Calculated properties

Ga2Nd3Ni6 (space group Im-3m) was studied in DFT-PBE, where its E_form equals -0.46 eV atom⁻¹. Al2Cl2Cu2PSb (space group C2) (+1.6% biaxial strain in the (100) plane) was studied in PET-OMat-S (machine-learned potential), where its energy relative to the unstrained structure equals 3.262 meV/atom and its avg. in-plane stress (+ = tension) equals 1.244 GPa. Within DFT-PBEsol, InCo3BiS2 (space group R-3m) is found to have a near-Fermi-level density of states (DOS, window half-width ≈ 0.2 eV) of 0.492 states/eV per atom, a spin polarization P close to the Fermi level of 28.58 % and a maximum local spin moment of 0.289 Bohr magnetons. MoSi6W2 (space group C222) (-1% uniaxial strain along [001]) was studied in DFT-PBEsol, where its maximum first-shell bond length around silicon equals 2.683 angstrom and its mean transverse normal strain equals 0.278 %. Co5Mo3 (space group R32) was studied in DFT (LDA), where its volume per atom equals 11.8 A^3/atom. HgSeTe2Zn2 (space group P3m1) was studied in DFT-r2SCAN, where its E_form equals -0.48 eV atom⁻¹. Within DFT (LDA), alpha-zirconium monosilicide (space group Pnma) is found to have a near-Fermi-level density of states (DOS, window half-width ≈ 0.2 eV) of 0.257 states/eV per atom. hafnium titanate (HfTiO4) (space group P21) (+3% uniaxial strain along [001]) was studied in DFT-PBEsol, where its calculated electronic band gap equals 2.60 eV. Measurements on HfTiO4 (orthorhombic, Pbcn) find an optical gap of 3.42 eV (film, annealed, indirect allowed transition, XPS Hf:Ti 0.38:0.62, optical absorption). Within DFT-PBEsol, YGa2N3 (space group P3m1) is found to have a harmonic mean of the directional hole effective masses of 2.413 m0. Within r2SCAN+rVV10, Hg2S3Si2Te3 (space group C2/m) (remark: doubtful) is found to have a near-Fermi-level density of states (DOS, window half-width ≈ 0.2 eV) of 0.304 states/eV per atom. Within DFT (LDA), Mn2MoO7Sn (space group Cm) (-1% biaxial strain in the (001) plane) (remark: doubtful: the gap is so narrow that the bands may be inverted) is found to have a conduction-band effective mass of 1.54 m0. Within DFT (LDA), CuSbF2I2 (space group P4mm) is found to have a near-Fermi-level density of states (DOS, window half-width ≈ 0.2 eV) of 0.097 states/eV per atom. CdS6Zn5 (space group P3m1) (+2% biaxial strain in the (0001) plane) was studied in PBEsol+D3, where its harmonic mean of the directional hole effective masses equals 0.540 m0. Within DFT-r2SCAN, TiNbGeSi3 (space group C2) (+0.5% uniaxial strain along [100]) is found to have a total density of states (TDOS) at E_F of 0.240 states/eV per atom. Ag2Br3Cu (space group P-3m1) was studied in PBE+D3(BJ) (remark: without LO-TO splitting), where its top zone-centre optical mode equals 151 1/cm. Al2Ba3Si2 (space group Immm) (+2% biaxial strain in the (010) plane) was studied in DFT-PBE, where its near-Fermi-level density of states (DOS, window half-width ≈ 0.2 eV) equals 0.478 states/eV per atom. Ga3Pd7 (space group C2/m) (-1% biaxial strain in the (001) plane) was studied in PET-OMAD-S (machine-learned potential), where its volume per atom equals 14.2 A^3/atom. CoRh2O4 (space group Fd-3m) was studied in DFT-PBEsol, where its net magnetization equals 0.00 μB per atom. AsGa4P3 (space group Pmm2) was studied in DFT (LDA), where its frequency of the lowest Γ-point optical mode (negative values denote imaginary frequencies) equals 77.54 1/cm. Within DFT-r2SCAN, 3C-silicon carbide is found to have a calculated electronic band gap of 1.73 eV. In the lab, it shows a band gap of 2.3 eV (β (cubic, 3C)). Within Stillinger-Weber (force field), wurtzite ZnS (space group P63mc) (+3.6% shear strain between [11-20] and [1-100]) is found to have a frequency of the lowest Γ-point optical mode (negative values denote imaginary frequencies) of 84.69 1/cm. BaZn2As2 (space group Pnma) (-1.5% uniaxial strain along [100]) was studied in PBE+D3(BJ), where its calculated electronic band gap equals 0.00 eV. Experimentally, unstrained BaZn2As2 (tetragonal ThCr2Si2-type (beta), I4/mmm) has a band gap of 0.23 eV (ceramic, four-probe dc conductivity). Within PBE+D3(BJ), WHfS3Se (space group P3m1) is found to have an E_form of -1.03 eV atom⁻¹. Within DFT-PBEsol, BeO4Zn3 (space group I-42m) is found to have a volume per atom of 10.3 A^3/atom.